Within r2SCAN+D3(BJ), ordered Zr₀.₅Ti₀.₅SeTe (P3m1) (-0.5% uniaxial strain along [11-20]) is found to have a volume per atom of 26.4 A^3/atom.
Within HSE06, Be₂MgP₂ (P-3m1) (on the lattice of MgBe2As2) is found to have a theoretical VBM–CBM gap of 1.40 eV.
Within AM05, Hf₃Si₂ (P4/mbm) (-3% biaxial strain in the (110) plane) is found to have a volume per atom of 16.8 A^3/atom.
Within HSE06, Ba₄GeP (P4/mmm) (+3.6% shear strain between [110] and [001]) is found to have a theoretical VBM–CBM gap of 0.00 eV.
BiTlNa₂IBr₅ (P1) was studied in HSE06 (remark: doubtful: it includes the strain energy of another functional's geometry), where its enthalpy of mixing ΔH_mix from the R3 end members Na₂TlBiI₆ and Na₂TlBiBr₆ equals 6.441 meV atom⁻¹.
Within r2SCAN+rVV10, NbMo2Se2Te4 (P3m1) is found to have a density of electronic states g(E) within roughly 0.2 eV on either side of the Fermi level of 0.495 states/eV per atom.
Within PET-OMAD-S (machine-learned potential), Hf2NbSi (P4/mmm) is found to have a C44 of 58.28 GPa, a ν_H of 0.344, a longitudinal wave velocity of the polycrystalline aggregate of 4.163 km/s, a polycrystalline shear wave velocity of 2.033 km/s and a θ_D from elastic constants of 258.6 K.
HgAg₂GeSe₂Te₂ (Fmm2) (+3% uniaxial strain along [100], other dimensions held) was studied in PET-MAD-S 1.6 (machine-learned potential), where its lowest Γ-point phonon frequency excluding acoustic modes (imaginary reported as negative) equals 14.44 1/cm.
Within GGA-PBEsol, Nb₃WC₃ (R3m) is found to have a G_Hill of 153.8 GPa, a Young's modulus E in the Hill approximation of 392.9 GPa, a C11 of 511.9 GPa, a C12 of 164.4 GPa, a C13 of 197.7 GPa and a C33 of 508.0 GPa.
HfSn₂Te₆ (C2/m) (on the lattice of Sn2TiTe6) was studied in rVV10, where its average distance from each atom to its closest neighbor equals 2.963 Å and its mean Hf-site bond distance (CN = 6) equals 2.910 Å.
Au₄AgZr (F-43m) was studied in EAM (force field), where its lowest Γ-point phonon frequency excluding acoustic modes (imaginary reported as negative) equals -25.77 1/cm.
Within GGA-PBEsol, ordered Mg₀.₄Cd₀.₆S₀.₈Se₀.₂ (Imm2) (+1.5% biaxial strain in the (001) plane, other dimensions held) is found to have a strain energy of 4.102 meV atom⁻¹ and an average in-plane stress (tensile positive) of 1.736 GPa.
full-Heusler TaFe2Al (Fm-3m) was studied in PET-OMat-S (machine-learned potential), where its formation energy equals -0.45 eV/atom.
Rb2NaCaF6 (Fm-3m) (at 9 GPa) was studied in GGA-PBEsol, where its volume per atom equals 14.6 A^3/atom.
ScGe₂ (Cmcm) (-1% biaxial strain in the (001) plane) was studied in HSE06, where its theoretical VBM–CBM gap equals 0.00 eV. Experiment gives unstrained ScGe2 (Cmcm) a band gap of 0 eV (a metal, no gap).
Ag2AlGaS3Te (P1) was studied in GGA-PBEsol, where its m_e* equals 0.15 m0.
TaV2Ge6 (C222) was studied in GGA-PBEsol, where its density of electronic states g(E) within roughly 0.2 eV on either side of the Fermi level equals 0.515 states/eV per atom, its G_Hill equals 112.7 GPa, its Young's modulus E in the Hill approximation equals 272.1 GPa, its ν_H equals 0.207, its longitudinal wave velocity of the polycrystalline aggregate equals 5.837 km/s and its polycrystalline shear wave velocity equals 3.547 km/s.
ZnBeSe₂ (Pmn2₁) was studied in r2SCAN+D3(BJ)-ATM, where its volume per atom equals 19.6 A^3/atom.
Within r²SCAN, alpha-GaN is found to have a volume per atom of 11.4 A^3/atom. Experiment gives it a volume of 11.52 Å³/atom (diffraction).
Ru₃Zr₂Hf (P4/mmm) (-4.5% uniaxial strain along [001]) was studied in GGA-PBEsol, where its volume per atom equals 16.4 A^3/atom.
Within r²SCAN, Sc₄AsSe₃ (Cmmm) (+3% biaxial strain in the (001) plane) (remark: without LO-TO splitting) is found to have a top zone-centre optical mode of 255 1/cm.
Within PET-OMAD-S (machine-learned potential), SnAu₃ (Pmmn) is found to have an incompressibility of 117 GPa.
NaRbS (P4/nmm) (on the lattice of CsNaS) was studied in DD-PBE0, where its theoretical direct band gap equals 3.904 eV.
ordered BaAgAs₀.₅Sb₀.₅ (P-6m2) was studied in B3LYP, where its volume per atom equals 31.6 A^3/atom.
Mo₂WTaC₄ (P3m1) was studied in GGA-PBEsol, where its lowest Γ-point phonon frequency excluding acoustic modes (imaginary reported as negative) equals 117.4 1/cm, its basal-plane ρ_e-ph at 300 K equals 19.39 μΩ cm, its c-axis ρ_e-ph at 300 K equals 48.90 μΩ cm, its electron-phonon coupling strength λ equals 0.330 and its electronic mean free path ℓ at 300 K equals 8.120 nm.
MgPbSSe (C2/m) was studied in HSE06, where its volume per atom equals 23.4 A^3/atom.
BeCd₂SeTe₂ (P3m1) was studied in HSE06, where its theoretical direct band gap equals 1.446 eV.
Within r²SCAN, AlTaZrC (P-6m2) is found to have a density ρ of 8.268 g cm⁻³, an average distance from each atom to its closest neighbor of 2.400 Å, an a-axis length of 3.180 Å, a c-axis length of 14.27 Å and a mean Zr-site bond distance (CN = 3) of 2.279 Å.
Within HSE06, ordered Cd₀.₅Hg₀.₅S (C2) is found to have a theoretical direct band gap of 1.717 eV.
AlHg₂CuS₄ (I-4) was studied in r²SCAN, where its formation energy equals -0.61 eV/atom.
Sn₃Pb₂MgTe₆ (C2/m) was studied in r²SCAN, where its formation energy equals -0.44 eV/atom.
TaHf₃N₃ (R3m) was studied in r2SCAN+D3(BJ)-ATM, where its density of electronic states g(E) within roughly 0.2 eV on either side of the Fermi level equals 0.387 states/eV per atom.